DFT results

formula & space group & system & method & remark & top zone-centre optical mode [cm⁻¹] & expt. \\
\hline
Bi2SSeTe & - & sheet, +1.5% biaxial strain in its plane & PBE+D3(BJ) & without LO-TO splitting & 222 & - \\
2H-copper aluminum oxide & P6$_3$/mmc & - & GGA-PBEsol & without LO-TO splitting & 834 & CuAlO2 (rhombohedral delafossite, R-3m): highest zone-centre phonon = 767.2 cm⁻¹ (Raman spectroscopy) \\
Ba2MnHgS4 & P4/mmm & - & PET-OMat-S (machine-learned potential) & without LO-TO splitting & 331 & - \\
Cd$_2$MgO$_6$Zn$_3$ & P3m1 & - & MACE-MPA-0 (machine-learned potential) & without LO-TO splitting & 557 & - \\
ordered HgSe$_{0.5}$Te$_{0.5}$ & P$\bar{4}$m2 & lattice parameters set to Cd$_2$SeTe values & PBE+D4 & without LO-TO splitting & 157 & - \\
ordered Ta$_{0.5}$Nb$_{0.5}$As & Imm2 & - & optB88-vdW & without LO-TO splitting & 263 & - \\
CaRuO3 & Cmcm & - & SevenNet-0 (machine-learned potential) & without LO-TO splitting & 527 & - \\
Ge$_3$Si$_2$Sn & I$\bar{4}$m2 & under biaxial strain of +1.5% in the (001) plane & GGA-PBEsol & without LO-TO splitting & 367 & - \\